Crystal	Space group	Case	Theory	Atomic volume [Å^3/atom]	experimental value
triclinic VZr₃Si₄C₈	P1	-	SevenNet-l3i5 (machine-learned potential)	12.5	-
tetragonal Ba₅Sb₂OTe	P4/mmm	-	DFT-HSE06	38.5	-
rhombohedral Al₄CoRh₂Ir	R3̄m	-	GAM	13.1	-
Ti2TaMo5	P4/mmm	-	DFT-PBEsol	15.5	-
cubic TiHfYKO₆	F4̄3m	under 4 GPa pressure	MS1	12.4	-
CuAs2O4	P42/mbc	+0.75% biaxial strain in the (110) plane	rev-vdW-DF2	15.1	unstrained CuAs2O4 (P42/mbc): volume 14.69 Å³/atom (diffraction)
orthorhombic CH₄P₂Te	P2₁2₁2	under 0.5 GPa pressure	HSE06+D3	17.3	-
tetragonal GeSb₂Te₄	I4̄m2	-	DFT-r2SCAN	31.8	-